First-principles data

## trigonal MoVZr (space group P3m1, No. 156)
r2SCAN+rVV10 results
volume per atom: 16.9 Å³ per atom

## orthorhombic YCaGe2 (space group Amm2, No. 38)
HSE06 results
remark: doubtful: it includes the strain energy of another functional's geometry
formation enthalpy: -0.78 eV/atom

## rhombohedral Pd3PtSr2 (space group R-3m, No. 166), biaxially strained by -1.6% in the (10-10) plane
PBEsol results
DOS within ~0.2 eV of EF: 0.543 states/eV per atom
strain energy: 5.599 meV/atom
average in-plane stress (tensile positive): -2.961 GPa

## monoclinic CdCa4SrS6 (space group C2/m, No. 12)
PBEsol results
computed minimum direct band gap: 2.623 eV

## hexagonal Hf2SiN (space group P63/mmc, No. 194)
HSE06 results
formation enthalpy: -1.13 eV/atom

## orthorhombic Co2YGeAs (space group Fmm2, No. 42)
WC results
total magnetic moment per atom: 0.26 Bohr magnetons per atom

## Li2GeSSe2 (space group Cmc21)
PBEsol results
average electron effective mass: 0.59 m_0

## tetragonal GaTi3 (space group I4/mmm, No. 139)
HSE06 results
volume per atom: 16.2 Å³ per atom
experimental value: GaTi3 (P63/mmc): volume 16.54 Å³/atom (diffraction)